DFT-PBEsol predicts that TiMoN (P3m1, #156) (remark: without LO-TO splitting) has a highest Γ-point phonon frequency of 600 cm^-1.
DFT-HSE06 gives a neutral Cd vacancy in spinel CdGa2O4 (Fd-3m) (28-atom cell) (remark: doubtful) a theoretical width of the largest electronic gap close to E_F of 1.343 eV. When undoped CdGa2O4 (Fd-3m) is measured, the band gap is 3.5 eV (powder, diffuse reflectance).
WC predicts that the (110) surface of ScAlN2 (P4/mmm) (10.7 Å film) (remark: doubtful: it includes the strain energy of another functional's geometry) has a surface energy σ of 1.09 J m⁻².
BLYP gives N substituting for O (site 3 of 4) in ZnSiO3 (Imm2) (1 in 30) a net magnetic moment of the simulation cell (spin only) of 1 μ_B and a largest single-site spin moment (m_max) of 0.666 μ_B.
DFT-PBE gives the (110) surface of rock-salt TiN (Fm-3m) (7.5 Å film) a mean density of states in a window of roughly ±0.2 eV centred on E_F of 0.522 states/eV per atom.
DFT (LDA) predicts that a sheet of LiSbO2 (P4mm) (1 layer) (remark: doubtful) has an ionisation energy of 5.00 eV.
PBE+D3(BJ) predicts that Sn4S7Se (Cm) has a mean interlayer d-spacing of 5.838 Å.
PET-MAD-S 1.6+D3(BJ) (machine-learned potential) predicts that Sc4InN5 (C2/m) has a Voigt–Reuss–Hill shear modulus of 145.8 GPa and an aggregate Young's modulus Y (VRH) of 350.5 GPa.
DFT-PBE predicts that a two-dimensional structure of ordered W₀.₅Mo₀.₅Se₂ has a CBM depth below vacuum of 3.75 eV.
DFT-PBEsol gives ordered HgS₀.₂₅Te₀.₇₅ (Fmm2, #42) a lattice constant a of 9.009 Å, a unit-cell parameter b of 9.011 Å, a c-axis length of 12.66 Å, a crystallographic density D_x of 7.865 g/cm³, an average distance from each atom to its closest neighbor of 2.668 Å and a mean nearest-neighbour (NN) distance of sulfur for a coordination number of 4 of 2.579 Å.
DFT-r2SCAN predicts that Hf₂Ta₂NbC₅ (R3̄m, #166) has a mean density of states in a window of roughly ±0.4 eV centred on E_F of 0.255 states/eV per atom.
WC predicts that a (101̄0) surface slab of palladium (about 9 Å thick, with Cu for the outermost Pd) has a mean density of states in a window of roughly ±0.2 eV centred on E_F of 0.776 states/eV per atom.
DFT-PBEsol gives a (100) slab of ZrCuSiAs (P4/nmm, #129) (7.3 Å film) a surface energy σ of 1.80 J m⁻².
rVV10 predicts that orthorhombic germanium monoselenide (remark: doubtful) has an average electron effective mass of 0.26 m_e.
revPBE gives the (110) surface of L10 TiGa (P4/mmm) (21.6 Å film) an E_vac − E_F of 3.65 eV.
MACE-MPA-0 (machine-learned potential) gives Si9C (Imm2) a lowest q = 0 optical phonon frequency ν_opt (minus sign if imaginary) of 108.8 cm^-1.
DFT-PBEsol gives a (001) surface slab of elemental iron (about 8 Å thick) (remark: doubtful: the cells may be in different spin or electronic states, so their differences needn't come from the stated change) an E_vac − E_F of 5.03 eV.
DFT-PBEsol gives a neutral Ga vacancy in a sheet of ordered In₀.₅Ga₀.₅Se (48-atom cell) a largest single-site spin moment (m_max) of 0.091 μ_B.
DFT-PBEsol predicts that ordered Si₀.₂₅Ge₀.₇₅O₂ (C2, #5) has an average electron effective mass of 0.52 m_e.
AM05 gives ordered Rb₀.₂₅Na₀.₇₅F (Pm3̄m, #221) a bulk modulus K of 39 GPa.
DFT-PBEsol gives BeCoNiGe (F4̄3m, #216) a lattice constant a of 5.490 Å, a crystallographic density D_x of 7.998 g/cm³, an average distance from each atom to its closest neighbor of 2.377 Å and a minimum atomic pair distance r_min of 2.377 Å.
DFT-PBE predicts that a (111) slab of antifluorite dimagnesium germanide (14.8 Å film) has a CBM depth below vacuum of 2.85 eV.
vdW-DF-cx gives the (11-20) surface of ZrTiN2 (P-6m2) (7.6 Å film) a mean density of states in a window of roughly ±0.2 eV centred on E_F of 0.549 states/eV per atom.
PET-OMat-S (machine-learned potential) gives a neutral N vacancy (next to 3 Si and 1 Sn) in SnGeSi₄N₈ (R3m, #160) (28-atom cell, from the pure elements) a formation enthalpy of 2.36 eV.